1. β-tin silicon [I4$_1$/amd]: GFN1-xTB (tight binding) atomic volume 16.8 Å3/atom [experiment: Si (Fd-3m): volume = 20.02 Å³/atom (300 K, diffraction)]